{"compound": "SrCdSi2P4", "space_group": "I-4", "method": "DFT (r2SCAN)", "cell volume per atom [Å³/atom]": 22.1}
{"compound": "Chevrel-phase Mo₃Te₄", "method": "r²SCAN+rVV10", "cell volume per atom [Å³/atom]": 25.6, "experiment": "volume 24.94 Å³/atom (293 K, diffraction)"}
{"compound": "Cs₂ZrO₃ (caesium zirconate)", "space_group": "Cmcm", "method": "DFT (r2SCAN)", "cell volume per atom [Å³/atom]": 21.8}
{"compound": "As4S4", "space_group": "C2/c", "method": "DFT (r2SCAN)", "cell volume per atom [Å³/atom]": 27.4, "experiment": "volume 25.07 Å³/atom (diffraction)"}
{"compound": "NaBO2", "space_group": "R-3c", "method": "DFT (r2SCAN)", "cell volume per atom [Å³/atom]": 10.7, "experiment": "volume 11.08 Å³/atom (diffraction)"}
{"compound": "Sc₂O₂(SO₃)", "space_group": "P2₁/c", "method": "DFT (r2SCAN)", "cell volume per atom [Å³/atom]": 13.0}
{"compound": "TiS3", "space_group": "P21/m", "method": "HSE06+D3", "cell volume per atom [Å³/atom]": 17.4, "experiment": "volume 18.12 Å³/atom (293 K, diffraction)"}
{"compound": "Rb₃Sb₂Cl₉", "space_group": "Pnma", "method": "r²SCAN+rVV10", "cell volume per atom [Å³/atom]": 30.4}
{"compound": "Zn₈CrTi₇N₁₆", "space_group": "P1", "method": "DFT (r2SCAN)", "cell volume per atom [Å³/atom]": 11.9}
{"compound": "In₁₂RhV₃O₂₈", "space_group": "P1", "method": "r²SCANh", "cell volume per atom [Å³/atom]": 11.8}
{"compound": "TiTaMo", "space_group": "C2/m", "method": "DFT (r2SCAN)", "cell volume per atom [Å³/atom]": 16.8}
{"compound": "YGa₇Al₂₄N₃₂", "space_group": "Cm", "method": "r²SCANh", "cell volume per atom [Å³/atom]": 10.8}
{"compound": "Mg₁₂Zn₁₁GeSe₂₄", "space_group": "Pm", "method": "HSEsol", "cell volume per atom [Å³/atom]": 24.4}
{"compound": "Ba8Ge7SiO24", "space_group": "P1", "method": "hybrid DFT (HSE06)", "cell volume per atom [Å³/atom]": 17.1}
{"compound": "Tl₄SnI₆", "space_group": "P4/mnc", "method": "r²SCAN+rVV10", "cell volume per atom [Å³/atom]": 38.3}
{"compound": "CdAlBO₄", "space_group": "Pnma", "method": "r²SCAN+rVV10", "cell volume per atom [Å³/atom]": 9.9}
{"compound": "WRh₃", "space_group": "P6₃/mmc", "method": "DFT (r2SCAN)", "cell volume per atom [Å³/atom]": 14.0, "experiment": "volume 14.00 Å³/atom (diffraction)"}
{"compound": "Ba3PbBr4F4", "space_group": "P4mm", "method": "HSE06+D3", "cell volume per atom [Å³/atom]": 23.7}
{"compound": "BaCa₂O₃", "space_group": "P3̄m1", "method": "r²SCAN0", "cell volume per atom [Å³/atom]": 15.9}
{"compound": "pyrochlore erbium stannate", "method": "DFT (r2SCAN)", "cell volume per atom [Å³/atom]": 12.5}
{"compound": "ScHfSb", "space_group": "P4/nmm", "method": "DFT (r2SCAN)", "cell volume per atom [Å³/atom]": 22.8}
{"compound": "La₂W₃O₁₂ (lanthanum(III) tungstate)", "space_group": "Pbcn", "method": "hybrid DFT (HSE06)", "cell volume per atom [Å³/atom]": 24.0}
{"compound": "LaNi₄Bi₁₂", "space_group": "Im3̄", "method": "r²SCAN+rVV10", "cell volume per atom [Å³/atom]": 26.2}
{"compound": "Cu2BeGeSe4", "space_group": "I-4", "method": "HSE06+D3", "cell volume per atom [Å³/atom]": 19.5}
{"compound": "CaYAlO₄ (calcium yttrium aluminate)", "space_group": "I4mm", "method": "DFT (r2SCAN)", "cell volume per atom [Å³/atom]": 11.2}
{"compound": "InTaSe2", "space_group": "P-6m2", "method": "DFT (r2SCAN)", "cell volume per atom [Å³/atom]": 23.9}
{"compound": "L21 ScPd₂Al", "method": "DFT (r2SCAN)", "cell volume per atom [Å³/atom]": 15.9}
{"compound": "Y₂Fe₃Al", "space_group": "R3̄m", "method": "DFT (r2SCAN)", "cell volume per atom [Å³/atom]": 17.5}
{"compound": "Ba₃SbP", "space_group": "P2₁/c", "method": "r²SCAN+rVV10", "cell volume per atom [Å³/atom]": 39.5}
{"compound": "Ta₂MoOs", "space_group": "Fm3̄m", "method": "DFT (r2SCAN)", "cell volume per atom [Å³/atom]": 16.2}
{"compound": "distorted infinite-layer CaFeO₂", "method": "DFT (r2SCAN)", "cell volume per atom [Å³/atom]": 12.5, "experiment": "CaFeO2 (P4/mmm): volume 12.69 Å³/atom (diffraction)"}
{"compound": "Zr₂Nb₂C₃", "space_group": "R3̄m", "method": "DFT (r2SCAN)", "cell volume per atom [Å³/atom]": 13.6}